ferroelectric orthorhombic ZrO2 (+3% uniaxial strain along [010]) was studied in PET-MAD-S 1.6 (machine-learned potential), where its cell volume per atom equals 12 Å³ per atom. In the lab, unstrained ZrO2 (Pca21) shows a volume of 11.28 Å³/atom (diffraction).
CoPt2Ni2Si4 (cobalt platinum nickel silicide) (space group P3m1) (-1% uniaxial strain along [0001]) was studied in SevenNet-0 (machine-learned potential), where its cell volume per atom equals 14 Å³ per atom.
Within PBE+D3(BJ), In2Ga3AlSb6 (indium gallium aluminum antimonide) (space group P3m1) is found to have a cell volume per atom of 31 Å³ per atom.
Cu3SbTe4 (space group R3m) (at 1.5 GPa) was studied in r²SCAN, where its cell volume per atom equals 27 Å³ per atom.
GeSiO4 (space group P3) (P3 order with 62% unlike pairs) was studied in rigid-ion Morse (force field), where its cell volume per atom equals 19 Å³ per atom.
Within PET-OMat-S (machine-learned potential), GeSi5 (space group C2/m) is found to have a cell volume per atom of 21 Å³ per atom.
the Co-Au-In compound Co2AuIn2 (space group P3m1) was studied in GGA-PBEsol, where its cell volume per atom equals 17 Å³ per atom.
the Ru-Fe-Pd compound RuFe2Pd (space group P4/mmm) was studied in GGA-PBE (remark: not the ground state), where its cell volume per atom equals 14 Å³ per atom.
Within MACE-MPA-0 (machine-learned potential), PbCaFeBiO6 (space group F-43m) is found to have a cell volume per atom of 14 Å³ per atom.
SiGe5N8 (space group Pm) was studied in PET-OMat-S (machine-learned potential), where its cell volume per atom equals 12 Å³ per atom.
FeCo3 (space group Pmm2) (+1% biaxial strain in the (001) plane) was studied in CHGNet 0.3.0 (machine-learned potential), where its cell volume per atom equals 11 Å³ per atom.
Within revPBE, Nb (space group Fm-3m) is found to have a cell volume per atom of 19 Å³ per atom. Experiment gives Nb (Im-3m) a volume of 18.07 Å³/atom (diffraction).